Crystal; Symmetry; System; Functional; Remark; Atomic volume [Å^3/atom]; experimental value
β-Si3N4; P63/m; started as P63; DFT-PBE; -; 10.7; volume = 10.39 Å³/atom (150 K, diffraction)
GeO8Sn2Ti; Cmm2; -; DFT (LDA); -; 10.7; -
ReS4W; Cm; +1.5% biaxial strain in the (100) plane; PBE+D3(BJ); -; 17.5; -
ordered Sc0.8In0.2N; I4/m; -; PET-OMat-S+D3(BJ) (machine-learned potential); -; 11.5; -
As2B4NP; R3m; -; GFN1-xTB (tight binding); -; 11.1; -
AsGa; -; -; PET-OMat-S (machine-learned potential); -; 23.8; volume = 22.59 Å³/atom (diffraction)
GePd2SiTi2; Pmn2_1; -; DFT-PBE; -; 15.4; -
Al2NP; P-4m2; +0.8% biaxial strain in the (110) plane; DFT-PBE; -; 15.2; -
GaInO6Sc2; R3; R3 order with 54% unlike pairs; MACE-MPA-0 (machine-learned potential); -; 11.8; -
AlInO3; P63/mmc; -; PET-OMAD-S (machine-learned potential); -; 10.9; -
hexagonal Na3P; P63/mmc; -; DFT-PBEsol; -; 23.0; volume = 23.32 Å³/atom (165 K, diffraction)
HfMo3N4; P2/m; -2% biaxial strain in the (001) plane; MACE-MPA-0 (machine-learned potential); -; 10.3; -
C2N3Nb5; R-3m; -1% biaxial strain in the (10-10) plane; PET-MAD-S 1.6 (machine-learned potential); -; 11.1; -
C4HfSi3; P3m1; at 6 GPa; DFT-PBEsol; -; 11.3; -
PdC6; P6/mmm; -; r2SCAN+rVV10; -; 9.6; -
HfTaTiN3; Imm2; -; DFT-PBEsol; -; 10.4; -
InS; R3m; -; DFT (LDA); -; 25.0; InS (Pnnm): volume = 23.29 Å³/atom (diffraction)
alpha-Si3Ta5; I4/mcm; -2% biaxial strain in the (110) plane; DFT-PBE; -; 15.6; unstrained Si3Ta5 (I4/mcm): volume = 15.44 Å³/atom (diffraction)
CuAu-ordered Ga0.5Al0.5As; P-4m2; -; GFN1-xTB (tight binding); -; 22.8; -
ordered K1.5Na0.5O; Pn-3m; at 4 GPa; DFT-PBEsol; -; 17.9; -
BrPRu; P-6m2; at 1.5 GPa; DFT (LDA); doubtful; 17.4; -
In2Ga2SbAs2P; Pmm2; -; PET-OMat-S (machine-learned potential); -; 27.3; -
Co3NiSi4; R3; -2% biaxial strain in the (0001) plane; DFT-PBEsol; -; 10.4; -
Al3As2Sb; Imm2; -; revPBE; -; 26.3; -